Simulation summary

Q: What does r2SCAN+U give for Li₂FeF₆ (#136)?
A: The largest spin moment within a sphere is 3.32 μB and the best other order less best altermagnet is -3.2 meV per magnetic atom.

Task: estimate the r²SCAN result for Cd2Os2O7 (Fd-3m).
Answer: largest spin moment within a sphere 1.07 μB and best other order less best altermagnet -24 meV per magnetic atom
As measured, Cd2Os2O7 (Fd-3m) has an ordered moment of 0.59 μB (cubic pyrochlore, powder, for Os, neutron diffraction).

Q: What does r²SCAN give for TiTe (#194)?
A: The largest spin moment within a sphere is 1.33 μB and the best other order less best altermagnet is -138 meV per magnetic atom.

Task: estimate the r2SCAN+U result for BaSr₂VF₈ (#10).
Answer: largest spin moment within a sphere 2.31 μB

Q: What does r²SCAN give for Mn₂CuAu₉ (#123)?
A: The largest spin moment within a sphere is 4.39 μB.

Q: What does r²SCAN give for TiCu₆Zn₆ (#71)?
A: The largest spin moment within a sphere is 1.13 μB.

Task: estimate the r²SCAN result for K₂Ag₂PuS₄ (#12).
Answer: largest spin moment within a sphere 4.17 μB

Task: estimate the r²SCAN result for Zr₃TiSb₂ (#71).
Answer: largest spin moment within a sphere 0.82 μB